First-principles data

Ca2Nb2O7 (space group C2/m) (-2% biaxial strain in the (001) plane) was studied in r2SCAN, where its atomic volume equals 15.8 A^3/atom. Measurements on unstrained Ca2Nb2O7 (Pna21) find a volume of 12.72 Å³/atom (diffraction).
Within PET-MAD-S 1.6 (machine-learned potential), Sr3Li2Zn2As4 (space group P-3m1) is found to have an atomic volume of 23.2 A^3/atom.
Within MACE-MPA-0 (machine-learned potential), Ti5TaSb2 (space group P-4m2) (-2% [001] uniaxial strain) is found to have an atomic volume of 17.5 A^3/atom.
α-TiCr2 (-1.2% [111] uniaxial strain) was studied in PBEsol, where its atomic volume equals 12.9 A^3/atom. When unstrained TiCr2 (P63/mmc) is measured, the volume is 14.05 Å³/atom (diffraction).
Within r2SCAN+D3(BJ), PtS2Cl6 (space group P-1) (at 1 GPa) is found to have an atomic volume of 23.5 A^3/atom.
Within CHGNet 0.3.0 (machine-learned potential), UFe3B2 (space group P6/mmm) (+1.5% isotropic strain within the (0001) plane) is found to have an atomic volume of 10.8 A^3/atom. In the lab, unstrained UFe3B2 (P6/mmm) shows a volume of 11.04 Å³/atom (diffraction).
MnGa4 (space group Im-3m) (+2% isotropic strain within the (110) plane) was studied in PBEsol (remark: not the ground state), where its atomic volume equals 17.2 A^3/atom.
Sn5S2Se2Te (space group R3m) (+1.6% isotropic strain within the (10-10) plane) was studied in PBEsol, where its atomic volume equals 26.5 A^3/atom.
Within PET-OMat-S+D3(BJ) (machine-learned potential), C2F6Se (space group P21/m) (at 4.5 GPa) is found to have an atomic volume of 12.2 A^3/atom.
Within BEEF-vdW, InGaAs2 (space group P3m1) is found to have an atomic volume of 27.2 A^3/atom.
Within PBEsol, In3AlO (space group Pm-3m) is found to have an atomic volume of 21.0 A^3/atom.
Within PBEsol, HfTi3Se8 (space group C2/m) is found to have an atomic volume of 21.5 A^3/atom.
Within r2SCAN, Zn2AuAl (space group P4/mmm) is found to have an atomic volume of 15.5 A^3/atom.
Zn3InAlSe6 (space group R3) was studied in MACE-MPA-0 (machine-learned potential), where its atomic volume equals 25.7 A^3/atom.
Sr2UCdO6 (space group Fm-3m) was studied in r2SCAN, where its atomic volume equals 15.5 A^3/atom.
VPt7 (space group Fm-3m) (at 2 GPa) was studied in MEAM (force field), where its atomic volume equals 14.7 A^3/atom.
Sn3C2Si3 (space group P3m1) was studied in r2SCAN, where its atomic volume equals 18.5 A^3/atom.
Ti6In2O (space group P-3m1) (input structure in space group C2/m) was studied in r2SCAN, where its atomic volume equals 16.2 A^3/atom.
Within OFR2, L10 PtFe (remark: not the ground state) is found to have an atomic volume of 13.6 A^3/atom. Experiment gives PtFe (P4/mmm) a volume of 13.80 Å³/atom (diffraction).
Within PET-OMAD-S (machine-learned potential), SnSi4C (space group Imm2) is found to have an atomic volume of 18.3 A^3/atom.
Mg2Pt4B (space group Cmmm) (at 3 GPa) was studied in PBEsol, where its atomic volume equals 14.5 A^3/atom.
Zr4N2O5 (space group I4cm) was studied in r2SCAN+rVV10, where its atomic volume equals 11.9 A^3/atom.
Within r2SCAN, CaTiSe3 (space group Pm-3m) is found to have an atomic volume of 24.6 A^3/atom.
Within r2SCAN, Ba2AuAg3Pb4 (space group P-4m2) is found to have an atomic volume of 28.7 A^3/atom.